Calculated properties

Within LAK, chalcopyrite copper gallium diselenide is found to have a heat of formation of -0.61 eV per atom. Experiment gives it a formation enthalpy of -316.6 kJ/mol, or -0.8203 eV/atom.
Ba5In4Te4S7 (space group Imm2) (on the r2SCAN+rVV10 structure) was studied in HSE06, where its calculated bandgap energy equals 2.04 eV. In the lab, Ba5In4Te4S7 (Imm2) shows a band gap of 2.13 eV (optical absorption edge).